A Ge_P center (next to 4 Ga) in Ga₅AlP₄Sb₂ (Pmm2, no. 25) (site fraction 1/8) was studied in DD-RSH-CAM, where its computed widest gap near the Fermi level equals 0.307 eV and its computed gap between filled and empty levels equals 0.000 eV.
CdP2 (Pna21) was studied in HSEsol, where its computed widest gap near the Fermi level equals 2.043 eV and its computed gap between filled and empty levels equals 2.043 eV. In experiments on CdP2 (P43212), the band gap is 2.02 eV (single crystal, 293 K).
Within DFT-LDA, a sheet of Li2PdBr6 (P-31m) (4 layers) is found to have an electron affinity of 5.89 eV.
Within rVV10, a P_O center in Sr₂CoO₂Br₂ (I4/mmm, no. 139) (site fraction 1/10) is found to have a spin polarisation near the Fermi level of -67.97 %, a net spin moment of the cell of 12.34 μB and a largest spin moment on one atom of 2.200 μB.
Within HSE06 hybrid DFT, the Hf₂Ni₂Zn₃ (100) surface (C2/m, no. 12) (8.2 Å thin film) is found to have a work function of 3.71 eV.
Within r2SCAN+D3(BJ), a S_Br center in ZrSe₂Br₂ (C2/m, no. 12) (site fraction 1/12) is found to have a net spin moment of the cell of 1 μB and a largest spin moment on one atom of 0.196 μB.
A neutral V_Sr center in BaSrSi (F4̄3m, no. 216) (24-atom supercell) was studied in r2SCAN meta-GGA, where its computed widest gap near the Fermi level equals 0.218 eV and its computed gap between filled and empty levels equals 0.000 eV.
Within TM, HoAu₂ (I4/mmm, no. 139) (remark: doubtful) is found to have a density of states within about 0.2 eV of the Fermi level of 2.039 states/eV per atom, a mean Fermi velocity of 1.312 10⁵ m/s and a spin polarisation near the Fermi level of -84.19 %.
Within PET-OMat-S (machine-learned potential), Ca₄SnTe₅ (I4/mmm, no. 139) is found to have a volume of 32.9 Å³/atom.
Within DFT (PBEsol), RuNi₄Si₁₀ (R3̄m, no. 166) is found to have a lattice constant a of 3.826 Å and a lattice constant c of 47.42 Å.
A (001) thin film of Ti₂Co (around 10 Å thick, {100} surface in the parent cubic setting, substitutional Nb on the outermost Ti sites) was studied in HSE06 hybrid DFT, where its magnetic moment equals 0.92 μB/atom.
Within HSEsol+SOC, the Zr₂NiCu (100) surface (P2₁/m, no. 11) (9.9 Å thin film) is found to have a computed band gap of 0.00 eV.
Within HISS, CoIrPt4Al8 (C2/m) (remark: doubtful: it includes the strain energy of another functional's geometry) is found to have an energy of mixing from CoPt2Al4 and IrPt2Al4 in the R-3m structure of 3.964 meV/atom.
Within SCAN+rVV10, an As_Te center (next to 4 Ag and 2 Sb) in Ag₃SbTe₄ (C2/m, no. 12) (site fraction 1/12) is found to have a density of states within about 0.4 eV of the Fermi level of 0.429 states/eV per atom.
A (100) thin film of SrInAlTe₄ (with a thickness of about 12 Å, orientation given in the ordered crystal's own axes) was studied in HSE06 hybrid DFT, where its computed smallest direct gap equals 2.048 eV.
A Ge_Bi center in Zn₂BiVO₆ (P1̄, no. 2) (site fraction 1/4) was studied in HISS, where its computed widest gap near the Fermi level equals 2.849 eV, its computed gap between filled and empty levels equals 2.849 eV, its net spin moment of the cell equals 1 μB and its largest spin moment on one atom equals 0.173 μB. Experimentally, undoped Zn2BiVO6 (P-1) has a band gap of 2.4 eV (powder, diffuse reflectance).